Li2Cd3(SeO3)4 (P-1): theory against experiment

Volume: expt.: 14.68 Å³/atom (298 K, diffraction) | calculated: DFT (r2SCAN) 14.75 Å³/atom
Band gap: expt.: 4.88 eV (powder, UV-vis diffuse reflectance) | calculated: hybrid DFT (HSE06) 5.04 eV; DFT (r2SCAN) 4.09 eV